Simulation summary

| crystal | space group | case | method | remark | result | expt. |
|---|---|---|---|---|---|---|
| orthorhombic Ta6CrMo5 | Immm | - | vdW-DF3-opt1 | - | electronic density of states near the Fermi level (within about 0.4 eV) 0.811 states/eV per atom | - |
| orthorhombic Co3Pd4Ni | Pmm2 | -0.5% uniaxial strain along [010] | DFT-PBEsol | - | net spin moment 0.99 μ_B/atom | - |
| monoclinic cesium tetrafluoroarsenate(III) | C2 | - | SCAN+rVV10 | doubtful: it includes the strain energy of another functional's geometry | E_f -2.61 eV atom⁻¹ | - |
| monoclinic Sn3HfSSe7 | Cm | - | rev-vdW-DF2 | - | E_f -0.59 eV atom⁻¹ | - |
| hexagonal Ti2PtAl3 | P63/mmc | +3% biaxial strain in the (0001) plane | PBEsol+SOC | doubtful | net spin moment 0.20 μ_B/atom | - |
| orthorhombic Ga5Al3Bi8 | Amm2 | - | PET-OMAD-S (machine-learned potential) | - | modulus of rigidity (Hill average) 18.18 GPa; Hill Young's modulus EH 47.41 GPa; νH 0.304; vL (polycrystal) 3.070 km s⁻¹; transverse elastic wave velocity in the polycrystal 1.629 km s⁻¹; θD^el 171.0 K | - |
| monoclinic C2H6Zn | P21/c | on the lattice of C2H6Cd | optB88-vdW | - | computed minimum vertical band gap 4.283 eV | - |
| orthorhombic LaNi4Si | Cmmm | - | DFT-PBEsol | - | a-axis length 5.165 Å; b-axis lattice constant 8.196 Å; lattice constant c 3.945 Å; density ρ 7.989 g/cm^3; average nearest-neighbor distance ⟨dNN⟩ 2.455 Å | - |
| orthorhombic SbGaO3 | Pnma | on the lattice of SbInO3 | DFT-r2SCAN | - | conduction-band effective mass 1.10 m_0 | - |
| TiRhAgSn | F-43m | - | LAK | doubtful: the gap is so narrow that the bands may be crossed or inverted | computed minimum vertical band gap 0.974 eV | - |
| orthorhombic ScTiNO2 | Imma | - | DFT-r2SCAN | - | E_f -2.79 eV atom⁻¹ | - |
| trigonal Zn3Al3Si2TaO14 | P321 | - | DFT-r2SCAN | doubtful | direction-averaged hole mass mh (harmonic mean) 5.716 m_0 | - |
| triclinic C6H22Br4N2Sn | P-1 | - | DFT (LDA) | - | conduction-band effective mass 0.90 m_0 | - |
| Sc6CoNi | Pmmm | -2.4% uniaxial strain along [010] | DFT-PBEsol | - | a-axis length 3.158 Å; b-axis lattice constant 6.166 Å; lattice constant c 7.942 Å; density ρ 4.159 g/cm^3; average nearest-neighbor distance ⟨dNN⟩ 2.767 Å; d_min(Sc–first shell) 2.658 Å | - |
| ZrHf2SiC4 | R3m | - | optPBE-vdW | - | electronic density of states near the Fermi level (within about 0.2 eV) 0.157 states/eV per atom | - |
| rhodium | - | - | DFT-PBEsol | - | density ρ 12.66 g/cm^3; average nearest-neighbor distance ⟨dNN⟩ 2.672 Å; a-axis length 3.779 Å; mean distance d_avg of the 12 nearest atoms from the Rh site 2.672 Å | density 12.43 g/cm³ (initial density of shock-compression samples), a = 3.803 Å (fcc) |
| rhombohedral Hf2NbMo3 | R-3m | +1% biaxial strain in the (0001) plane | DFT-PBEsol | - | electronic density of states near the Fermi level (within about 0.2 eV) 0.600 states/eV per atom; energy difference ΔE with respect to the unstrained lattice 3.227 meV/atom; average in-plane stress (σxx + σyy)/2 (tensile > 0) 3.120 GPa | - |
| monoclinic iron oxychloride | P2/c | on the lattice of FeOBr | rVV10 | - | average nearest-neighbor distance ⟨dNN⟩ 2.082 Å; mean distance d_avg of the 2 nearest atoms from the Cl site 2.399 Å | - |
| orthorhombic YZnAl | Imm2 | on the lattice of YZnGa | DFT-HSE06 | - | electronic density of states near the Fermi level (within about 0.2 eV) 0.483 states/eV per atom | - |
| SiH2Br2 | C2/c | at 6 GPa | rVV10 | - | direction-averaged hole mass mh (harmonic mean) 1.135 m_0 | - |
| tetragonal MgRuO4 | I41/a | - | DFT-HSE06 | - | net spin moment 0.33 μ_B/atom | - |
| monoclinic Cu3AsCl3 | Pm | - | PET-OMAD-S (machine-learned potential) | - | modulus of rigidity (Hill average) 13.50 GPa; Hill Young's modulus EH 34.70 GPa; νH 0.285; vL (polycrystal) 3.245 km s⁻¹; transverse elastic wave velocity in the polycrystal 1.778 km s⁻¹; θD^el 215.1 K | - |
| AgLa2O3H | Immm | - | DFT-r2SCAN | - | electronic density of states near the Fermi level (within about 0.2 eV) 0.104 states/eV per atom | - |
| tetragonal Fe6GaTl | P4/mmm | +1.5% biaxial strain in the (001) plane, other dimensions held | CHGNet 0.3.0 (machine-learned potential) | doubtful: it relaxed to a cell whose proportions differ from the given one's by over 8% | energy difference ΔE with respect to the unstrained lattice 4.795 meV/atom; average in-plane stress (σxx + σyy)/2 (tensile > 0) 3.542 GPa | - |